compound	symmetry	system	functional	remark	maximum zone-center phonon frequency (no LO-TO splitting) [cm-1]	experimental value
magnesium cadmium sulfide (MgCd5S6)	Cm, no. 8	-2.4% biaxial strain in the (010) plane	r2SCAN meta-GGA	without LO-TO splitting	350	-
zirconium tin oxide (ZrSnO4)	Cmmm, no. 65	-	rigid-ion Morse (force field)	without LO-TO splitting	895	-
CN6O	Pnma, no. 62	at 8 GPa	r²SCAN+D3(BJ)	without LO-TO splitting	2321	-
KLi2F3	I4/mmm	-	HSE06 hybrid DFT	without LO-TO splitting	479	-
intermetallic HfTi2In	Pmmm, no. 47	-	HSE06 hybrid DFT	without LO-TO splitting	214	-
Cd3Zn3S2Se4	P3m1	-1.6% uniaxial strain along [1-100]	r2SCAN meta-GGA	without LO-TO splitting	322	-
intermetallic WNi4	I4/m, no. 87	+2% uniaxial strain along [100]	r2SCAN meta-GGA	without LO-TO splitting	268	-
intermetallic CaLaPdGa	F-43m, no. 216	-	HSE06 hybrid DFT	without LO-TO splitting	178	-
C40 CrSi2	P6222	-	DFT-LDA	without LO-TO splitting	486	highest zone-centre phonon = 456 cm⁻¹ (single crystal, 295 K, circularly polarised Raman)
ordered Mo0.75W0.25Se3	P-1, no. 2	-	r2SCAN meta-GGA	without LO-TO splitting	282	-
indium gallium aluminum arsenide (In2GaAlAs4)	Amm2, no. 38	-	r2SCAN meta-GGA	without LO-TO splitting	342	-
InKC2O6	R-3, no. 148	-	DFT (PBEsol)	without LO-TO splitting	1397	-